crystal  space group  system  functional  remark  result  measured
InNiSe8V4  F-43m  -  HSE06  doubtful  maximum local spin moment 1.657 μ_B  -
MoNb2Ta  Fm-3m  -  LDA+SOC  -  DOS within ~0.2 eV of EF 1.063 states/eV per atom; ⟨vF⟩ 5.894 10⁵ m/s  -
Ge5Si8C  R3m  -3% biaxial strain in the (0001) plane, other dimensions held  GFN1-xTB (tight binding)  -  DOS within ~0.4 eV of EF 0.110 states/eV per atom; strain energy 29.46 meV atom⁻¹; half-trace of the in-plane stress tensor (compression negative) -7.540 GPa  -
cubic SiU3  -  -  r2SCAN+SOC  -  E_form -0.2 eV/atom  SiU3 (I4/mcm): formation enthalpy = -100 kJ/mol (fluorine bomb calorimetry)
Al2As3Ga4P3  P3m1  -  PBEsol  without LO-TO splitting  highest-frequency Γ mode without LO–TO splitting 446 cm⁻¹  -
SbNO  Cc  -  HSE06  -  calculated electronic band gap 2.7 eV  -
O5Ta2  Pbam  -2% uniaxial strain along [100]  PBEsol  -  atomic volume 17 Å3/atom  unstrained O5Ta2 (Pmmm): volume = 12.73 Å³/atom (diffraction)
Co3Ni3Ru  R3m  -  PET-OMat-S (machine-learned potential)  -  lowest optical-branch frequency at the BZ center (negative for an imaginary mode) 65.90 cm⁻¹  -
Sr2CaGa2P4  P1  -  r²SCAN  -  atomic volume 24 Å3/atom  -
Cl2NbSe2  -  atomically thin sheet, +1% uniaxial strain in its plane, at right angles to a shortest lattice vector  HSE12  -  E_vac − E_VBM 6.1 eV  -
Mg4Zn4S7Se  P3m1  +1.5% biaxial strain in the (10-10) plane  r²SCAN  -  atomic volume 22 Å3/atom  -
C6H12N2S4  P-1  at 2 GPa  r2SCAN+D3(BJ)  -  cell length a 5.546 Å; length of lattice vector b 6.352 Å; c-axis lattice parameter 7.334 Å; density 1.743 g/cm3; average nearest-neighbor distance 1.202 Å; minimum distance from H to its nearest neighbors 1.030 Å  -